Computed values

DFT-r2SCAN gives Sr2TiPbO6 [Fm-3m, #225] a calculated Eg^dir of 2.384 eV.
DFT-PBEsol gives BaAg2Se2 [I4/mmm, #139] a calculated Eg^dir of 0.565 eV.
revTPSS gives LiAgClBr [P4/mmm] a calculated Eg^dir of 3.403 eV.
PBE0@PBE predicts that a sheet of Mg2Br3F has a calculated Eg^dir of 4.430 eV.
DFT-PBE gives PbHgS2 [P3m1, #156] a calculated Eg^dir of 0.801 eV.
DFT-PBE predicts that SnZn5S6 [P3m1, #156] has a calculated Eg^dir of 0.768 eV.
HSE06@PBE predicts that GeSiO4 [C222_1, #20] (+2% uniaxial strain along [001], other dimensions held) has a calculated Eg^dir of 6.141 eV.
HSE06@PBE predicts that LiNbO3 [Cc, #9] (at 12 GPa) has a calculated Eg^dir of 5.704 eV. As measured, LiNbO3 (R3c) at ambient pressure has a smallest direct gap of 4.0 eV (single crystal, 298 K, direct transition).
HSE03 predicts that GeBi4Te7 [P-3m1, #164] (+3% biaxial strain in the (0001) plane) (remark: doubtful: the step to a band edge, which was taken from another method's bands, may not hold here) has a calculated Eg^dir of 0.458 eV. Measurements on unstrained GeBi4Te7 (P-3m1) find a band gap of 0.21 eV (powder, temperature dependence of resistivity in the intrinsic region).
DFT-r2SCAN predicts that ScLuAl2O6 [I-42m, #121] has a calculated Eg^dir of 3.497 eV.
PBE0@PBE predicts that In3GaP4 [P-43m, #215] (-3.6% uniaxial strain along [110], other dimensions held) has a calculated Eg^dir of 2.338 eV. When In0.75Ga0.25P (P63mc) is measured, the band gap is 1.6 eV (nanostructure, 10 K, photoluminescence assigned to band-to-band emission).
HSE06@PBE gives demicheleite-(Br) (BiSBr) a calculated Eg^dir of 2.819 eV. Measurements on BiSBr (Pnma) find a smallest direct gap of 2.03 eV (film, photothermal deflection spectroscopy).